DFT results

compound	symmetry	method	remark	result	experiment
B4CRe3	#187	r2SCAN meta-GGA	-	formation energy per atom -0.2 eV/atom	-
H6TcY2	#225	r2SCAN meta-GGA	the magnetic order is undecided	magnetic moment per atom 0.1 Bohr magnetons per atom	-
KO6Sr3Ta	#167	r2SCAN meta-GGA	without LO-TO splitting	maximum zone-center phonon frequency (no LO-TO splitting) 693 cm⁻¹	-
Ba2BiNbO6	#148	r2SCAN meta-GGA	-	density 7.08 g/cm3; E_compound − E_competing phases 22 meV per atom; crystal binding energy relative to isolated atoms 5.68 eV/atom	-
FeP4Ru	#14	r2SCAN meta-GGA	-	atomic volume 14 Å³ per atom	-
CsMg4Sb2Sn	#123	r2SCAN meta-GGA	-	computed energy band gap 0.0 eV	-
Ba3MoO6	#225	BEEF-vdW	-	density 5.63 g/cm3	-
tungsten trioxide (WO3)	#185	r2SCAN meta-GGA	without LO-TO splitting	maximum zone-center phonon frequency (no LO-TO splitting) 1055 cm⁻¹	-
Pb6PdRb2	#189	r2SCAN+rVV10	-	transport spin polarization (negative if minority spins dominate) 0.0 %; Fermi velocity (RMS average) 4.46 10⁵ m/s; minimum plasma frequency over all directions 1.42 eV; ρλ product 28.5 10⁻¹⁶ Ω m²; ρλ figure of merit along the optimum axis 12.0 10⁻¹⁶ Ω m²; highest ρλ among the transport axes 89.6 10⁻¹⁶ Ω m²	-
BaMo2N4	#190	r2SCAN meta-GGA	-	atomic volume 18 Å³ per atom	-
rubidium hexafluoroplumbate (Rb2PbF6)	#186	PBEsol, harmonic	-	lowest zone-centre optic phonon wavenumber calculated with PBEsol (negative when imaginary) -44 cm⁻¹; highest Γ-point phonon frequency without LO-TO splitting (PBEsol) 492 cm⁻¹; minimum phonon wavenumber over wave vectors that double the unit cell (DFT-PBEsol, negative when imaginary) -28 cm⁻¹; PBEsol minimum phonon frequency ω_min (negative if imaginary, otherwise set to 0) -44 cm⁻¹; upper edge of the PBEsol phonon spectrum 498 cm⁻¹	-
GeTi	#62	r2SCAN meta-GGA	-	magnetic moment per atom 0.0 Bohr magnetons per atom	-
BiF3	Fm-3m	DFT (PBE)	-	atomic volume 12 Å³ per atom	volume = 12.10 Å³/atom (295 K, diffraction)
Ba3Rh4	Immm	r2SCAN meta-GGA	-	largest local moment 0.48 Bohr magnetons; magnetic polarization J 0.00 T; magnitude of the spin polarisation P at the Fermi energy 0.0 %; energy advantage of parallel spin alignment over the best alternative arrangement -1.4 meV per magnetic atom	-
Zr2Bi	I4/mmm	r2SCAN+rVV10	-	width of the hyperbolic energy window 0.00 eV; CIELAB chroma 6; CIELAB lightness 73; CIE a* 3; b* color value (+ yellow, − blue) 5; minimum plasma frequency over polarization directions 2.43 eV	-
BeCuSe2	#115	r2SCAN meta-GGA	-	density 5.15 g/cm3; E_compound − E_competing phases 43 meV per atom; crystal binding energy relative to isolated atoms 3.71 eV/atom; DOS at the Fermi level 0.54 per eV per atom	-